compound & space group & system & method & remark & E_vac − E_CBM [eV] & measured \\
\hline
chalcopyrite AgInS₂(110) surface & I4̄2d, No. 122 & 4.2 Å slab & DFT-PBE & - & 4.09 & - \\
Sc4AlN5 & Immm & (010) surface, 4.4 Å film & HSE03 & - & 2.26 & - \\
α-GeS & - & free-standing 2D crystal, number of layers: 3 & vdW-DF-cx & - & 3.63 & GeS (Pnma): electron affinity = 4.11 eV (photoemission ionisation energy minus band gap) \\
rock-salt PbSe & Fm-3m & (001) surface, 18.3 Å film & SCAN & - & 3.62 & PbSe (Fm-3m): electron affinity = 4.2 eV \\
anti-K2NiF4-type Ca₄P₂O(100) surface & - & 11.1 Å slab & DFT-HSE06 & - & 2.51 & - \\
cubic double perovskite Ba₂CaMoO₆(110) surface & - & 12.0 Å slab & DFT-PBE & - & 2.86 & - \\
InCl(001) surface & Cmcm, No. 63 & 20.3 Å slab & DFT-PBEsol & - & 3.44 & - \\
ordered Cd₀.₄Zn₀.₆S(112̄0) surface & R3m, No. 160 & 3.9 Å slab & DFT-PBEsol & - & 3.56 & - \\
InAl₂Sb₃(112̄0) surface & P3m1, No. 156 & 8.9 Å slab & SCAN & - & 4.00 & - \\
zinc-blende Sn₀.₅Ge₀.₅(110) surface & - & H-terminated 6.5 Å slab & DFT (LDA) & - & 3.34 & - \\
AlN & P6̄m2, No. 187 & free-standing 2D crystal, number of layers: 2 & DFT-PBE & doubtful & 3.02 & AlN (P63mc): electron affinity = 1.9 eV \\
TiPBr & - & neutral P_Ti defect in a sheet, 36-atom supercell & DFT-r2SCAN & doubtful & 4.67 & - \\
BiSbTe₃ & R3m, No. 160 & free-standing 2D crystal, 1L & r²SCAN+D3(BJ) & doubtful & 4.29 & - \\
Zr₄N₄Cl₃Br & - & free-standing 2D crystal & r²SCAN+D3(BJ) & doubtful & 4.57 & - \\
ordered In₀.₅Ga₀.₅N(112̄0) surface & P3m1, No. 156 & 10.2 Å slab & DFT-PBE & - & 4.71 & - \\
ZrO2 & P42/nmc & (100) surface, 9.0 Å film & DFT-PBEsol & - & 2.12 & ZrO2 (phase not stated): electron affinity = 2.5 eV \\
MgH4ZnO4 & - & sheet & rSCAN & - & 1.09 & - \\
ordered PbS₀.₈Te₀.₂(110) surface & I4/m, No. 87 & 13.4 Å slab & HSE06@PBE & - & 3.27 & - \\
HgZnSeTe(112̄0) surface & R3m, No. 160 & 6.5 Å slab & rSCAN & - & 4.27 & - \\
ZrPtS₂Se₂ & Pm, No. 6 & free-standing 2D crystal, number of layers: 4 & r²SCAN+rVV10 & doubtful & 5.00 & - \\
CdInAlO₄(112̄0) surface & R3m, No. 160 & 8.4 Å slab & TPSS & - & 4.52 & - \\
α-cristobalite-like CO₂(001) surface & - & 7.1 Å slab & DFT-HSE06 & - & 3.03 & - \\
Ga₂Al₂As₃Sb(112̄0) surface & R3m, No. 160 & 10.4 Å slab & DFT-PBE & - & 4.22 & - \\
ordered Zn₀.₅Hg₀.₅Te(112̄0) surface & R3m, No. 160 & 11.3 Å slab & DFT-PBE & - & 4.25 & - \\